MgGa₄O₇ (C2/c, #15), at 3 GPa / r2SCAN / lattice constant a 12.45 Å / lattice constant b 8.798 Å / lattice constant c 5.438 Å / density 4.792 g/cm³ / mean distance to the nearest neighbour 1.834 Å / shortest distance from Ga to its first shell of neighbours 1.796 Å
SrO₂ (Cmcm, #63) / r2SCAN / lattice constant a 5.150 Å / lattice constant b 8.273 Å / lattice constant c 4.893 Å / density 3.811 g/cm³ / mean distance to the nearest neighbour 1.831 Å / shortest distance from O to its first shell of neighbours 1.496 Å; vs lab value: SrO2 (tetragonal, I4/mmm): density = 4.78 g/cm³ (298 K)
B19 MoIr (Pmma, #51), -2% biaxial strain in the (001) plane / PBEsol / lattice constant a 4.321 Å / lattice constant b 2.690 Å / lattice constant c 4.860 Å / density 16.94 g/cm³ / mean distance to the nearest neighbour 2.659 Å / shortest distance from Ir to its first shell of neighbours 2.659 Å; vs lab value: MoIr (Pmma): a = 4.429, b = 2.752, c = 4.804 Å (diffraction, on the paper's own axes)
Li2AgAl (F-43m) / r2SCAN / lattice constant a 6.273 Å / density 4.002 g/cm³ / mean distance to the nearest neighbour 2.716 Å; vs lab value: a = 6.35 Å (diffraction)